Simulation summary

compound & symmetry & system & functional & remark & result & measured \\
\hline
α-Cl$_3$Ti & - & - & rev-vdW-DF2 & - & atomic volume 22.3 Å³ per atom & volume = 24.04 Å³/atom (diffraction) \\
Br$_3$Cs$_2$Na(11$\bar{2}$0) surface & P$\bar{3}$m1, No. 164 & 4.7 Å thick & DFT-PBE & doubtful: it includes the strain energy of another functional's geometry & E$_{surf}$ 0.11 J/m2 & - \\
L12 FeNi$_3$(111) surface & Pm$\bar{3}$m, No. 221 & 4.1 Å thick & DFT (LDA) & - & electronic DOS in a window of about ±0.2 eV centered on the Fermi energy 1.262 states/eV per atom; spin polarisation in the vicinity of the Fermi level -69.89 %; maximum atom-resolved spin moment 2.812 μ_B & - \\
Ba$_4$O$_{12}$RuSn$_2$Ti & I4/mmm, No. 139 & - & DFT-r2SCAN & - & magnetic moment per atom 0.10 μB/atom & - \\
Ge$_2$NiPt & Pmc2$_1$, No. 26 & - & DFT-PBEsol & doubtful: it includes the strain energy of another functional's geometry & heat of formation -0.43 eV atom⁻¹ & - \\
Si$_2$TiZr(010) surface & P2$_1$/m, No. 11 & 7.3 Å thick & DFT (LDA) & - & E$_{surf}$ 2.19 J/m2 & - \\
FeNi$_2$(100) surface & I4/mmm, No. 139 & 3.8 Å thick & DFT-r2SCAN & - & magnetic moment per atom 1.57 μB/atom & - \\
Br$_2$Pb & Cmce, No. 64 & nanosheet, 3-layer & r2SCAN+rVV10 & - & calculated min. direct gap 3.103 eV & bulk Br2Pb (Pnma): optical gap = 3.93 eV (8 K, two-photon excitation spectroscopy) \\
RuZr & - & thin film exposing the (110) face, thickness of about 11 Å, with substitution of the outermost Ru by Mo & PBE+SOC & - & electronic DOS in a window of about ±0.2 eV centered on the Fermi energy 0.903 states/eV per atom & - \\
B1 PbTe(001) surface & - & 19.7 Å thick & DFT-HSE06 & - & ionisation energy 5.03 eV & PbTe (Fm-3m): ionisation energy = 5 eV (sum of gap and electron affinity) \\
Al$_2$PSb(11$\bar{2}$0) surface & R3m, No. 160 & 16.6 Å thick & DFT-PBEsol & - & electron affinity 4.31 eV & - \\
CuAlW2O8 & C2/c & - & PET-MAD-S 1.6 (machine-learned potential) & - & Debye characteristic temperature from elastic data 435.1 K & - \\
4H-SiC & P63mc & - & HSE06@PBE & - & calculated largest energy gap near the Fermi level 3.189 eV; calculated E$_{LUMO}$ − E$_{HOMO}$ 3.189 eV & band gap = 3.28 eV (4H, p-type) \\
AsAuNa$_2$ & Cmcm, No. 63 & - & GW (G0W0@PBEsol) & - & calculated band gap E$_g$ 0.56 eV & - \\
indium gallium aluminum phosphide (In$_3$GaAlP$_5$) & Imm2 & (010) surface plane, 4.0 Å thick film & DFT-PBEsol & - & ⟨d$_{NN}$⟩ 2.380 Å; film thickness (nucleus to nucleus) 4.214 Å; shortest interatomic distance 2.290 Å & - \\
GeI2 & R-3m & sheet, 1 layer & PBE0@PBE & - & calculated band gap E$_g$ 3.58 eV & bulk GeI2 (P-3m1): band gap = 2.59 eV (optical measurement) \\
Al$_3$InO$_8$Zn$_2$ & Cm, No. 8 & - & MACE-MPA-0+D3(BJ) (machine-learned potential) & - & atomic volume 10.6 Å³ per atom & - \\
Al$_3$As$_2$GaPSb & Amm2, No. 38 & neutral Ga antisite on the Al site (next to 2 As and 2 P), 32-site supercell & HSE06@PBE & - & calculated largest energy gap near the Fermi level 1.058 eV; calculated E$_{LUMO}$ − E$_{HOMO}$ 1.058 eV & - \\
C$_2$SiSn & P6$_3$mc, No. 186 & - & PBE0 & - & calculated largest energy gap near the Fermi level 3.155 eV; calculated E$_{LUMO}$ − E$_{HOMO}$ 3.155 eV & - \\
GaTh$_2$ & I4/mcm, No. 140 & neutral vacancy on the Th sublattice, Th-rich environment, 24 atoms per supercell & DFT-r2SCAN & - & E$_f$ 3.06 eV & - \\
AlN & F-43m & - & MACE-MPA-0 (machine-learned potential) & - & longitudinal sound speed in the polycrystalline material 10.66 km s⁻¹; transverse acoustic velocity v$_T$ in polycrystalline form 6.042 km s⁻¹; Debye characteristic temperature from elastic data 907.5 K & AlN (P63mc): longitudinal speed of sound = 10.4 km/s, transverse speed of sound = 6.4 km/s (from the single-crystal elastic constants), Debye temperature = 1150 K (298 K) \\
B31 NiSi(001) surface & - & 8.3 Å thick & RPBE & doubtful: it includes the strain energy of another functional's geometry & E$_{surf}$ 1.88 J/m2 & - \\
FePtNi & P3m1 & (11-20) surface, 6.6 Å film & DFT-PBEsol & - & E$_{surf}$ 2.33 J/m2 & - \\
CSi$_5$(100) surface & I$\bar{4}$m2, No. 119 & slab thickness 3.6 Å, H-passivated & DFT-r2SCAN & - & calculated band gap E$_g$ 1.17 eV & - \\
AgBiCs$_2$F$_6$ & Fm$\bar{3}$m, No. 225 & Pb on the Ag site, 1 out of 4 & PBE0 & doubtful & total magnetization of the cell 1 μ_B & - \\
Al$_5$Co$_2$ & C2/m, No. 12 & - & DFT-r2SCAN & - & calculated band gap E$_g$ 0.00 eV & - \\
Hf$_2$SSe$_3$ & Pm, No. 6 & nanosheet, 2-layer & r2SCAN+rVV10 & doubtful & electron affinity 5.12 eV & - \\
NbS & P$\bar{6}$m2, No. 187 & Ta on the Nb site, doped with 5.56% tantalum & DFT-PBEsol & - & electronic DOS in a window of about ±0.4 eV centered on the Fermi energy 0.582 states/eV per atom & - \\
OTl$_2$ & - & nanosheet & HSE06@PBE & - & electron affinity 3.84 eV & - \\
SnBiSbTe4 & R3m & sheet, 1 layer & rev-vdW-DF2 & - & ⟨d$_{NN}$⟩ 3.089 Å; thickness excluding van der Waals radii 11.24 Å; lattice parameter a 4.373 Å & - \\
GaP(110) surface & - & 5.8 Å thick & HSE06@PBE & - & calculated band gap E$_g$ 0.99 eV & bulk GaP (F-43m): band gap = 2.27 eV \\
Al$_4$Sr & I4/mmm, No. 139 & - & TPSS & - & electronic DOS in a window of about ±0.4 eV centered on the Fermi energy 0.292 states/eV per atom & - \\